Calculated properties

rock-salt CaS [Fm-3m] by HSE06 => calculated energy band gap 3.38 eV [experiment: band gap 4.43 eV (NaCl type, single crystal, 2 K, indirect, X conduction band to Γ valence band)]
Co₂FeSi [Fm3̄m, no. 225] by r2SCAN, quasi-harmonic to first order => direction-averaged linear expansion coefficient α_L(300 K) computed with the r2SCAN functional 8.1 ×10⁻⁶ K⁻¹, linear thermal expansivity α averaged from 300 K to 1000 K using the r2SCAN meta-GGA 8.8 ×10⁻⁶ K⁻¹, average Grüneisen parameter at 300 K (r2SCAN) 1.61, thermal pressure coefficient αK_T at 300 K calculated with r²SCAN 5.37 MPa/K
LiYCu2P2 [P-3m1] by r²SCAN => ρ_ph(300 K) along the best-conducting direction (r2SCAN) 37.66 uOhm cm, weight resistivity due to phonon scattering (T = 300 K) 202.2 μΩ cm g/cm³
SrPtRh₂O₆ [C2/m, no. 12], temperature: 300 by Boltzmann equation in PET-MAD, on a structure that the potential relaxed and DFT didn't => off-diagonal share of the lattice thermal conductivity at 300 K in an MLIP-based BTE calculation 1 %, 4ph share of the total scattering rate of heat-carrying phonons at 300 K (phonon BTE with an ML potential) 5 %, thermal-conductivity-weighted median phonon mean free path at 300 K from the BTE with a machine-learning interatomic potential 33.4 nm
InSeCl [Pmmn, no. 59] by HSE06+D3 => ΔE_f -0.91 eV per atom
TiTa₈ [I4/mmm, no. 139] by r2SCAN, from the optical spectrum => Drude plasma frequency 6.83 eV
CoSiP₃ [P2₁, no. 4] by r²SCAN => ΔE_f -0.29 eV per atom
YNiCu₄ [P6̄m2, no. 187] by PBEsol => ρ(300 K) 12.4 uOhm cm
SrH₂ [P6₃/mmc, no. 194] by HSE06 => calculated energy band gap 2.17 eV
KScO2 [R-3m] by r2SCAN+rVV10 => density 3.57 g cm⁻³, formation energy ΔE_cp relative to the most competing phases -126 meV atom⁻¹, cohesive energy of the solid 5.80 eV per atom [experiment: density 3.46 g/cm³ (α-NaFeO2 type, powder)]
Sc₂PdIn [Fm3̄m, no. 225] by r²SCAN => density 6.40 g cm⁻³, formation energy ΔE_cp relative to the most competing phases 86 meV atom⁻¹, cohesive energy of the solid 4.31 eV per atom, electronic density of states at the Fermi level N(E_F) 0.67 per eV per atom
Zr₂PCl₂ [R3̄m, no. 166] by r2SCAN+rVV10 => net spin moment 0.00 μ_B/atom
LiCu₂VS₄ [P4̄2m, no. 111] by r2SCAN+rVV10 with independent particles and HSE06's gap, where absorption reaches 1 per μm (remark: by direct transitions alone, 0.70 eV above the indirect gap) => photon energy at which the absorption coefficient reaches 1 μm⁻¹ 2.63 eV
K₂CaAs₂ [Immm, no. 71] by r²SCAN => minimum direct band gap in r2SCAN (starting point of the model) 0.26 eV
CaPd₂Sn [Fm3̄m, no. 225] by r²SCAN => energy width of the hyperbolic regime 0.00 eV, C* 17, L* 80, a* -3, CIE b* 17, lowest of the three principal plasma energies 6.42 eV
Y₃GaC [Pm3̄m, no. 221] by r²SCAN => energy width of the hyperbolic regime 0.00 eV, C* 8, L* 73, a* 3, CIE b* -7, flat-surface solar absorptance 54 %
TlBF₄ [I4₁/amd, no. 141] by r²SCAN => cell volume per atom 17.0 Å^3/atom [experiment: TlBF4 (Pnma): volume 16.17 Å³/atom (diffraction)]
K9Ca3Rh4Si4 [P4/mmm] by r²SCAN => cell volume per atom 40.4 Å^3/atom
CsAuSe₃ [C2/c, no. 15] by an independent-particle absorption spectrum (r2SCAN+rVV10, shifted to HSE06's gap) => ion-clamped dielectric constant within the independent-particle approximation (IPA) 6.89, polarization anisotropy of the absorption onset 0.13 eV, calculated blueshift of the optical absorption onset from the electronic band gap 0.35 eV
Mg₂PdIn₂ [P4mm, no. 99] by r²SCAN => density 6.23 g cm⁻³, formation energy ΔE_cp relative to the most competing phases 49 meV atom⁻¹, cohesive energy of the solid 2.81 eV per atom, electronic density of states at the Fermi level N(E_F) 0.36 per eV per atom
Li₂HgCl₄ [I4̄2m, no. 121] by PBEsol => maximum longitudinal piezoelectric stress coefficient 0.30 C/m², highest longitudinal piezoelectric charge constant 20.1 pC/N, maximum piezoelectric voltage constant g_33 317.2 mV m/N, max. piezoelectric shear coefficient d_shear 46.2 pC/N, d_h 0.0 pC/N, maximum thickness-mode coupling k_t² for longitudinal bulk acoustic waves 7.2 %
Li₂ZnTeSe [P3m1, no. 156] by r²SCAN => density 4.38 g cm⁻³, cohesive energy of the solid 2.93 eV per atom
SrNbO₂N [P4mm, no. 99] by a learned potential, harmonic, on a structure that the potential relaxed and DFT didn't => lowest zone-center optical phonon frequency (MLIP, imaginary shown as negative) 143 cm-1, ω_max(Γ) (MLIP, no LO-TO splitting) 809 cm-1, MLIP-predicted frequency of the softest cell-doubling mode (negative for an unstable mode) -62 cm-1, largest imaginary phonon frequency from a machine-learning potential (given as negative, 0 if none) -62 cm-1, maximum phonon frequency (machine-learning potential) 972 cm-1
NbNi₆Te₂ [I4mm, no. 107] by r²SCAN => density 8.72 g cm⁻³, formation energy ΔE_cp relative to the most competing phases 53 meV atom⁻¹, cohesive energy of the solid 4.50 eV per atom, electronic density of states at the Fermi level N(E_F) 0.56 per eV per atom
BaAcAgO3 [Pmmn] by r²SCAN => net spin moment 0.00 μ_B/atom
MnRhGe [Pnma] by r²SCAN => cell volume per atom 14.9 Å^3/atom [experiment: MnRhGe (Ima2): volume 14.71 Å³/atom (diffraction)]
Zn2TlSb2 [I4cm] by r²SCAN => density 7.30 g cm⁻³, formation energy ΔE_cp relative to the most competing phases 36 meV atom⁻¹, cohesive energy of the solid 2.06 eV per atom, electronic density of states at the Fermi level N(E_F) 0.50 per eV per atom
Cd₂P₂Se₆ [R3̄, no. 148] by r²SCAN => optical dielectric constant calculated with r2SCAN 7.09
ordered ZnSe₀.₅S₀.₅ [Cmmm, no. 65] by r²SCAN => m_e* 0.18 m0
kyawthuite (BiSbO4) [C2/c] by vdW-DF-cx => net spin moment 0.00 μ_B/atom
Chevrel-phase Mo₃Te₄ by r2SCAN+rVV10 => spin polarization of the current (negative for minority spin) 0.0 %, √⟨v_F²⟩ 1.97 10⁵ m/s, smallest principal value of the plasma frequency tensor 0.83 eV, ρ × λ 82.0 10⁻¹⁶ Ω m², resistivity–mean free path product along the most favorable axis 70.8 10⁻¹⁶ Ω m², resistivity–mean free path product along the least favorable axis 119.9 10⁻¹⁶ Ω m²
Ca₅Ge₃ [I4/mcm, no. 140] by r²SCAN => √⟨v_F²⟩ 1.89 10⁵ m/s, intermediate-to-minimum plasma frequency ratio 1.0